First-principles data

2H-aluminium nitride
functional: RPBE
remark: the highest of several in any direction
longitudinal optical phonon frequency at the Γ point: 869 1/cm
lab value: zone-centre LO phonon = 916 cm⁻¹ (single crystal, 298 K, E1, Raman spectroscopy)

gaspéite (nickelous carbonate)
functional: r²SCAN+D3
remark: D3 may have made this false
volume per atom: 8.8 Å^3/atom
lab value: volume = 8.98 Å³/atom (diffraction)

α-WB (I41/amd)
functional: DFT (LDA)
volume per atom: 10.1 Å^3/atom
lab value: volume = 10.27 Å³/atom (diffraction)

antimony arsenide (#160)
functional: r²SCAN+D3
E_f: -0.01 eV per atom

3R-zirconium(II) chloride
functional: LAK
volume per atom: 22.5 Å^3/atom
lab value: volume = 21.33 Å³/atom (diffraction)

Al2SiO4(OH)2 (#62)
functional: revTPSS
E_f: -2.40 eV per atom

NaAsSe2 (Pbca)
functional: DFT (LDA)
volume per atom: 23.8 Å^3/atom
lab value: volume = 26.13 Å³/atom (diffraction)

potassium lead chloride (#14)
functional: B3LYP
remark: the highest polar mode's
transverse optical phonon frequency at the Γ point: 210 1/cm

Ba6BiB3S12 (P21/c)
functional: r²SCAN-L
calculated smallest direct gap: 2.75 eV

TbInO3 (P63cm)
functional: AM05
unit-cell edge length a: 6.302 Å
c lattice constant: 12.238 Å
lab value: a = 6.319, c = 12.295 Å (hexagonal YMnO3 type)

chalcopyrite TlCuSe2
functional: rVV10
volume per atom: 27.2 Å^3/atom
lab value: volume = 24.81 Å³/atom (diffraction)

antifluorite Li2S (Fm-3m)
functional: B3LYP
calculated bandgap: 4.94 eV

disodium peroxide (#189)
functional: HSE06+D3
volume per atom: 11.6 Å^3/atom
lab value: volume = 12.48 Å³/atom (diffraction)

olivine-type cadmium orthogermanate (#62)
functional: RPBE
unit-cell edge length a: 11.560 Å
cell length b: 6.764 Å
c lattice constant: 5.330 Å
lab value: a = 11.12, b = 6.57, c = 5.19 Å (diffraction, on the paper's own axes)

xenotime erbium(III) phosphate
functional: PBE0
remark: 4f levels left out
calculated bandgap: 8.84 eV

zirconium dodecaboride (#225)
functional: PET-OMAD, Reuss's bound at 300 K, on a structure that the potential relaxed and DFT didn't
bulk modulus B: 232 GPa
lab value: bulk modulus = 234 GPa (from elastic constants measured at low temperature)